Mg2SrP2O8 in P-3, No. 147 was studied in r2SCAN meta-GGA, where its volume equals 14.3 Å³/atom.
ZrSrP2O8 in C2/m, No. 12 was studied in r2SCAN meta-GGA, where its volume equals 14.0 Å³/atom.
Bi2Au2CaBa in P-3m1, No. 164 was studied in HSE06 hybrid DFT, where its volume equals 29.8 Å³/atom.
Within PET-OMAD-S (machine-learned potential), AlGaIn2Sb4 in Amm2, No. 38 is found to have a volume of 31.6 Å³/atom.
RbP3 in I4/mcm, No. 140 was studied in BEEF-vdW, where its volume equals 36.3 Å³/atom.
Within r2SCAN+rVV10+SOC, PbAgSeF in P4/nmm, No. 129 (biaxially strained by -0.5% in the (001) plane) is found to have a volume of 19.8 Å³/atom.
When GaAs (F-43m) is measured, the volume is 22.59 Å³/atom (diffraction). Within N12, gallium arsenide in P6_3/mmc, No. 194 is found to have a volume of 18.3 Å³/atom.
Within r2SCAN meta-GGA, luzonite-type Ga3InP4 in P-43m, No. 215 is found to have a volume of 21.6 Å³/atom.
Al3InN3P in Pm, No. 6 was studied in DFT (PBEsol), where its volume equals 13.7 Å³/atom.
When CaCN2 (R-3m) is measured, the volume is 14.54 Å³/atom (diffraction). Within PET-MAD-S 1.6 (machine-learned potential), calcium cyanamide in P6_3/mmc, No. 194 is found to have a volume of 14.6 Å³/atom.
BiAgSrBa in F-43m, No. 216 was studied in BLYP, where its volume equals 37.5 Å³/atom.
Within PET-OMat-S+D3(BJ) (machine-learned potential), Na4Ag2BrCl5 in Cmmm is found to have a volume of 22.0 Å³/atom.